crystal & symmetry & method & remark & result & experiment \\
\hline
CeNiGe & Pnma & r2SCAN & - & max. atomic moment 0.54 μ_B; saturation magnetization 0.00 T; abs(P(E_F)) 0.0 %; energy of the lowest non-ferromagnetic order relative to the ferromagnetic state -17 meV per magnetic atom & - \\
LaMnO3 & Pnma & PBE+U & - & max. atomic moment 3.41 μ_B; saturation magnetization 0.73 T; energy of the lowest non-ferromagnetic order relative to the ferromagnetic state 7 meV per magnetic atom & ordered moment = 3.87 μB (orthorhombic, for Mn) \\
C1 Co2 Pr2 Si1 & Immm & r2SCAN & 4f moments left out & max. atomic moment 0.77 μ_B; saturation magnetization 0.00 T; abs(P(E_F)) 0.0 %; energy of the lowest non-ferromagnetic order relative to the ferromagnetic state -18 meV per magnetic atom & - \\
Cl3 Cs1 Ni1 & P6_3/mmc & HSE06 & - & max. atomic moment 1.69 μ_B; saturation magnetization 0.00 T; energy of the lowest non-ferromagnetic order relative to the ferromagnetic state -4 meV per magnetic atom & ordered moment = 1.04 μB (for Ni, neutron scattering) \\
FeCo3H & I4mm & r2SCAN & - & max. atomic moment 2.73 μ_B; saturation magnetization 1.98 T; abs(P(E_F)) 66 %; energy of the lowest non-ferromagnetic order relative to the ferromagnetic state 176 meV per magnetic atom & - \\
Al4 Co5 Si2 & Immm & r2SCAN & - & max. atomic moment 0.46 μ_B; saturation magnetization 0.00 T; abs(P(E_F)) 0.0 %; energy of the lowest non-ferromagnetic order relative to the ferromagnetic state -1.7 meV per magnetic atom & - \\
Cd1 La3 Mn4 O12 & R-3c & r2SCAN+U & - & max. atomic moment 3.45 μ_B; saturation magnetization 0.75 T; abs(P(E_F)) 100 %; energy of the lowest non-ferromagnetic order relative to the ferromagnetic state 73 meV per magnetic atom & - \\
KTiF4 & P4/mmm & PBEsol & the magnetic order is undecided & max. atomic moment 0.69 μ_B; saturation magnetization 0.12 T; abs(P(E_F)) 100 %; energy of the lowest non-ferromagnetic order relative to the ferromagnetic state 0.0 meV per magnetic atom & - \\
Co4 Na3 S8 & P-3m1 & PBE & - & max. atomic moment 0.10 μ_B; saturation magnetization 0.03 T; abs(P(E_F)) 26 %; energy of the lowest non-ferromagnetic order relative to the ferromagnetic state 0.0 meV per magnetic atom & - \\
K2TcCl6 & Fm-3m & r2SCAN & - & max. atomic moment 2.07 μ_B; saturation magnetization 0.00 T; energy of the lowest non-ferromagnetic order relative to the ferromagnetic state -10 meV per magnetic atom & - \\
Cr6 Ni1 Pt1 & Pm-3 & r2SCAN & - & max. atomic moment 2.39 μ_B; saturation magnetization 0.00 T; abs(P(E_F)) 0.0 %; energy of the lowest non-ferromagnetic order relative to the ferromagnetic state -306 meV per magnetic atom & - \\
B1 Cr3 Mn3 P2 & P-62m & PBE & - & max. atomic moment 2.46 μ_B; saturation magnetization 0.68 T; abs(P(E_F)) 56 %; energy of the lowest non-ferromagnetic order relative to the ferromagnetic state 81 meV per magnetic atom & - \\
Cd2 Mn3 O8 & R-3m & r2SCAN & the magnetic order is undecided & max. atomic moment 2.55 μ_B; saturation magnetization 0.00 T; energy of the lowest non-ferromagnetic order relative to the ferromagnetic state 0.0 meV per magnetic atom & - \\
ordered NiSe0.5S0.5 & P-6m2 & r2SCAN & - & max. atomic moment 1.18 μ_B; saturation magnetization 0.00 T; energy of the lowest non-ferromagnetic order relative to the ferromagnetic state -230 meV per magnetic atom & - \\
Li1 O4 V2 & Pmc2_1 & r2SCAN & - & max. atomic moment 1.24 μ_B; saturation magnetization 0.51 T; abs(P(E_F)) 100 %; energy of the lowest non-ferromagnetic order relative to the ferromagnetic state 23 meV per magnetic atom & - \\
Ce3B2N4 & Immm & r2SCAN & - & max. atomic moment 0.81 μ_B; saturation magnetization 0.21 T; abs(P(E_F)) 66 %; energy of the lowest non-ferromagnetic order relative to the ferromagnetic state 1 meV per magnetic atom & - \\
Fe1 O4 P1 & Cmcm & HSE06 & - & max. atomic moment 4.01 μ_B; saturation magnetization 0.00 T; energy of the lowest non-ferromagnetic order relative to the ferromagnetic state -16 meV per magnetic atom & Fe1 O4 P1 (Pnma): ordered moment = 4.15 μB (for Fe, at 2 K, by neutron diffraction, on a powder) \\
Cs4CoO2I & Cmmm & r2SCAN & - & max. atomic moment 1.69 μ_B; saturation magnetization 0.00 T; energy of the lowest non-ferromagnetic order relative to the ferromagnetic state -1 meV per magnetic atom & - \\
As1 Li3 Mn2 Sn1 & P4/nmm & r2SCAN & - & max. atomic moment 4.10 μ_B; saturation magnetization 0.00 T; energy of the lowest non-ferromagnetic order relative to the ferromagnetic state -263 meV per magnetic atom & - \\
Ca2 Ni1 O6 Re1 & P2_1/c & r2SCAN & - & max. atomic moment 1.58 μ_B; saturation magnetization 0.10 T; abs(P(E_F)) 100 %; energy of the lowest non-ferromagnetic order relative to the ferromagnetic state 12 meV per magnetic atom & - \\
Co3Cr2F15 & Pnma & r2SCAN+U & - & max. atomic moment 3.10 μ_B; saturation magnetization 0.00 T; energy of the lowest non-ferromagnetic order relative to the ferromagnetic state -86 meV per magnetic atom & - \\
Eu2NiCuAs2 & Pc & r2SCAN & - & max. atomic moment 6.73 μ_B; saturation magnetization 1.27 T; abs(P(E_F)) 66 % & - \\
F7 Ir1 Pd1 & Imma & PBE & - & max. atomic moment 0.88 μ_B; saturation magnetization 0.00 T; abs(P(E_F)) 100 %; energy of the lowest non-ferromagnetic order relative to the ferromagnetic state -10 meV per magnetic atom & - \\
EuO(OH) & R-3m & r2SCAN & - & max. atomic moment 5.93 μ_B; saturation magnetization 1.41 T; energy of the lowest non-ferromagnetic order relative to the ferromagnetic state 0.0 meV per magnetic atom & - \\